Q: What does r²SCAN give for the Hf-Pt compound HfPt<sub>2</sub> (I4/mmm)?
A: The average volume per atom is 17.2 Å³ per atom.

Q: What does RPBE give for the (110) facet of Ta-Ni compound Ta<sub>4</sub>Ni<sub>25</sub> (I-43m) (no spin)?
A: The E<sub>vac</sub> − E<sub>F</sub> is 4.47 eV.

Q: What does r²SCAN give for vaterite-type GdBO<sub>3</sub> (C2/c)?
A: The bulk modulus B is 171 GPa.
Experimentally, GdBO3 (monoclinic pseudo-vaterite, C2/c) has a bulk modulus of 170 GPa (nanostructure, 300 K, synchrotron powder XRD in diamond anvil cell).

Q: What does r2SCAN+rVV10 give for InS (R3m)?
A: The bulk modulus B is 31 GPa.

Q: What does r²SCAN give for WCoB (Pnma)?
A: The average volume per atom is 10.1 Å³ per atom.
As measured, WCoB (Pnma) has a volume of 10.20 Å³/atom (diffraction).

Task: estimate the DD-r2SCANH with spin-orbit coupling result for LiWAsO6 (P42nm).
Answer: theoretical band gap 4.08 eV

Task: estimate the r²SCAN result for Zr<sub>28</sub>Ti<sub>8</sub>TlIn<sub>7</sub>Pb<sub>6</sub>C<sub>20</sub>Bi<sub>6</sub>Te (Cm).
Answer: average volume per atom 18.9 Å³ per atom

Task: estimate the r2SCAN+rVV10 result for Ga3GeSe3 (R3m).
Answer: maximum local magnetic moment 0.21 Bohr magnetons, net magnetization 0.00 T and energy gain of the FM state over the most stable alternative spin configuration -48 meV per magnetic atom

Task: estimate the r²SCAN result for the (10-11) facet of K<sub>7</sub>AgCrV<sub>8</sub>Te<sub>7</sub>O<sub>48</sub> (P3) (no spin).
Answer: surface energy per unit area 0.38 J m⁻²

Q: What does r2SCAN+rVV10 give for Cd<sub>6</sub>Te<sub>5</sub>S (P-42<sub>1</sub>m)?
A: The bulk modulus B is 45 GPa.

Task: estimate the PBEsol result for Nb<sub>3</sub>Sn<sub>2</sub>C<sub>2</sub> (niobium tin carbide) (R-3m).
Answer: heat of formation -0.44 eV/atom

Task: estimate the HSE06, as a correction to r2SCAN+rVV10 result for the (0001) surface of Hg2(BF4)F3 (R-3m) (remark: the crystal distorts in a learned potential).
Answer: ionisation energy calculated with HSE06 10.29 eV and electron affinity χ of the lowest-energy surface calculated with HSE06 7.16 eV